Computed values

WIr2Co (I4/mmm), spins 90° spiral / DFT (PBEsol) / mean nearest-neighbour (NN) spacing 2.667 Å
RuCuAl4 intermetallic (C2/m), [100] axis strained uniaxially by +1.5% / MS-B86bl / computed band gap Eg 0.00 eV
barium zirconium tin oxide (BaZrSn2O7) (C2) / AM05 / electron effective mass m* 0.45 m₀
C42H24N16Te2 (P-1) / optB86b-vdW (remark: doubtful: the gap is so narrow that the bands may be crossed or inverted) / computed band gap Eg 0.05 eV
Pd2Al intermetallic (C2/m) / HISS / computed band gap Eg 0.00 eV
calcium monoselenide (CaSe) (Pm-3m) / PET-OMat-S+D3(BJ) (machine-learned potential) / volume per atom 23.3 A^3/atom
ZrFeCo4 (F-43m), -1.2% biaxial strain in the (001) plane / GAM / net magnetization 1.38 Bohr magnetons per atom
cobalt boride (Co2B3) (P63/mmc) / HSE06 hybrid DFT / E_f 0.16 eV/atom
Co4Pd3 intermetallic (I4/mmm) / r2SCAN meta-GGA / electronic DOS in a window of about ±0.2 eV centered on the Fermi energy 0.790 states/eV per atom / spin polarization P close to the Fermi level -63.46 % / largest local spin magnetic moment μ_spin 1.992 μ_B
Pb2H3Br (P-3m1) / HSE06 hybrid DFT / computed band gap Eg 0.23 eV
CaGe2Te3 (Immm) / MACE-MPA-0 (machine-learned potential) / min. optical phonon freq. at Γ (imag. as negative) -82.51 cm-1
rhombohedral elemental bismuth (R-3m), strained +1.5% in shear between [1-100] and [11-20] / DFT (PBEsol) / energy relative to the unstrained structure 0.530 meV/atom / shear component of the stress tensor 0.344 GPa
scandium dioxide (ScO2) (C2/m) / HSE06 hybrid DFT / minimum first-shell distance around O 1.424 Å / longest O–neighbour distance in the first coordination sphere 2.124 Å
Al6N5As (R3), under biaxial strain of +0.5% in the (0001) plane / SevenNet-l3i5 (machine-learned potential) / volume per atom 12.3 A^3/atom
Os9O10 (P-1) / MS0 / electronic DOS in a window of about ±0.4 eV centered on the Fermi energy 0.593 states/eV per atom
La4HF3Cl8 (Imm2), P = 1 GPa / HSE06+D3 / longest H–neighbour distance in the first coordination sphere 2.377 Å / (V − V0)/V0 -4.760 %
Nb2Rh2GaBi intermetallic (I-42d) / r2SCAN meta-GGA / volume per atom 19.2 A^3/atom
C6H10Cl4N4Pt (P-1), at 0.5 GPa / optB88-vdW / computed direct band gap 2.329 eV
magnesium cadmium mercury sulfide (MgCdHgS3) (C2221) / HSE06 hybrid DFT / volume per atom 24.7 A^3/atom
titanium tin platinum sulfide (TiSnPt2S8) (P2/m) / rVV10 (remark: without LO-TO splitting) / highest optical phonon frequency at Γ 331 cm-1
beryllium mercury telluride (BeHg5Te6) (P3m1) / TASK (remark: doubtful: the gap is so narrow that the bands may be inverted) / hole conductivity effective mass (directional harmonic mean) 0.068 m₀
WNb3Se8 (P-6m2) / r2SCAN+D3(BJ) / volume per atom 21.7 A^3/atom
Cu2ZnGeSTe3 (Cm), under biaxial strain of +2.4% in the (001) plane / MACE-MPA-0 (machine-learned potential) / volume per atom 26.3 A^3/atom
hafnium orthosilicate (HfSiO4) (Cmmm) / DFT (PBEsol) / G_VRH 138.1 GPa / Hill-averaged Young's modulus 351.7 GPa / ν_VRH 0.274 / longitudinal sound velocity vl (polycrystalline) 7.731 km/s / isotropic aggregate VS 4.315 km/s; vs experimental value: HfSiO4 (I41/amd): Young's modulus = 297 GPa (powder, nanoindentation)
cadmium iodide (CdI3) (C2) / r2SCAN meta-GGA / volume per atom 45.5 A^3/atom
MnRhNiIn intermetallic (Pmmm) / PBEsol+DMFT / computed band gap Eg 0.00 eV
rubidium zinc arsenide (RbZn4As3) (P4/mmm) / B1WC / computed direct band gap 0.765 eV; vs experimental value: band gap = 0.58 eV (polycrystal, Arrhenius fit of intrinsic resistivity above 595 K)
TaCoRu (P63/mmc) / HSE06 hybrid DFT (remark: without LO-TO splitting) / highest optical phonon frequency at Γ 284 cm-1
NiCu5Sn2 intermetallic (Pmm2), keeping the AgCu5Sn2 lattice / r2SCAN meta-GGA / electronic DOS in a window of about ±0.2 eV centered on the Fermi energy 0.378 states/eV per atom
GaB4NP4 (R3m) / MACE-MPA-0 (machine-learned potential) (remark: without LO-TO splitting) / highest optical phonon frequency at Γ 802 cm-1
Y3AuIn5 (P-62m) / r2SCAN meta-GGA / E_f -0.67 eV/atom
silver thallium gallium selenide (Ag3TlGa2Se6) (I-4) / DFT-LDA (remark: doubtful: it includes the strain energy of another functional's geometry) / E_f -0.30 eV/atom